r2SCAN gives ordered Sn0.125Ge0.5625Si0.3125 in R3m, rhombohedral a formation enthalpy of 0.07 eV per atom.

r2SCAN predicts that the barium tin telluride Ba2SnTe5 in Cm, monoclinic has a formation enthalpy of -1.07 eV per atom.

r2SCAN gives Sn3Mg2Se2Te3 in Immm, orthorhombic (-1.5% (001) biaxial strain) a volume per atom of 27.5 Å^3/atom.

r2SCAN+D3(BJ) predicts that NbW3S4Se4 in P-6m2 (-2% biaxial strain in the (0001) plane) has a strain along the (0001) plane normal of 0.821 %.

MACE-MPA-0 (machine-learned potential) gives Co2Pt2Cu3 intermetallic in R3m, rhombohedral (remark: without LO-TO splitting) a maximum zone-center phonon frequency (no LO-TO splitting) of 233 1/cm.

HSE06 gives MnGa4 intermetallic in Im-3m, cubic (under biaxial strain of +2% in the (110) plane, other dimensions fixed) (remark: not the ground state) an electronic density of states near the Fermi level (within about 0.2 eV) of 0.294 states/eV per atom, a spin polarization around the Fermi energy of 39.80 % and a largest single-site spin moment (m_max) of 1.828 μ_B. As measured, unstrained MnGa4 (cubic PtHg4 type, Im-3m) has an ordered moment of 0.8 μB (for Mn, 1.5 K, neutron powder diffraction).

PET-MAD-S 1.6 (machine-learned potential) predicts that CaAgSn2 in P4/nmm has a stiffness matrix element C44 of 5.13 GPa, an isotropic Poisson ratio (VRH) of 0.381, a polycrystalline longitudinal elastic wave velocity vl of 3.023 km s⁻¹, a vt (polycrystal) of 1.324 km s⁻¹ and a Debye characteristic temperature from elastic data of 152.4 K.

rVV10 gives germanium antimonide in R3m, rhombohedral an electronic density of states near the Fermi level (within about 0.2 eV) of 0.118 states/eV per atom, a G_VRH of 17.17 GPa, an isotropic Young's modulus in the Voigt–Reuss–Hill (VRH) scheme of 43.75 GPa, a stiffness matrix element C11 of 79.50 GPa, a stiffness matrix element C12 of 25.95 GPa and a stiffness matrix element C13 of 16.79 GPa.

CAM-B3LYP gives the molybdenum tin selenide Mo15Sn2Se19 in R-3c, rhombohedral (-3% (0001) biaxial strain) a theoretical minimum vertical band gap of 2.416 eV, a ΔE vs. the undeformed cell of 8.432 meV per atom and an avg. in-plane stress (+ = tension) of -1.973 GPa.

r2SCAN+rVV10 gives 4Hc-tantalum diselenide in P63mc, hexagonal (shear strain of +6.75% between the [11-20] and [0001] directions) a theoretical band gap of 0.00 eV. As measured, unstrained TaSe2 (phase not stated) has a band gap of 0 eV (a metal, no gap).

SevenNet-l3i5 (machine-learned potential) predicts that PuZn2 intermetallic in P6/mmm, hexagonal (remark: doubtful: it relaxed to a cell whose proportions differ from the given one's by over 8%) has a lowest optical-branch frequency at the BZ center (negative for an imaginary mode) of 73.70 1/cm.

HSE06 predicts that Cu2CdSiS2Se2 in Fmm2, orthorhombic has a theoretical band gap of 1.92 eV.

r2SCAN+D3(BJ) gives antimony oxybromide in P4/nmm, tetragonal a volume per atom of 19.7 Å^3/atom.

r2SCAN predicts that CrCoPt6 intermetallic in P4mm, tetragonal (+1% (001) biaxial strain) has a strain along the (001) plane normal of -1.099 %.

r2SCAN predicts that W3Al in P4/mmm has an electronic density of states near the Fermi level (within about 0.2 eV) of 0.649 states/eV per atom.

r2SCAN predicts that the calcium cobalt nickel germanide CaCoNiGe2 in I-4m2, tetragonal (-2% (001) biaxial strain) has a magnetic moment of 0.20 μB per atom.